How well do first-principles methods describe C10H5Ag2N3O4 (Cc)?

Volume
- calculated, r2SCAN+rVV10: 10.65 Å³/atom
- experiment: 11.31 Å³/atom (298 K, diffraction)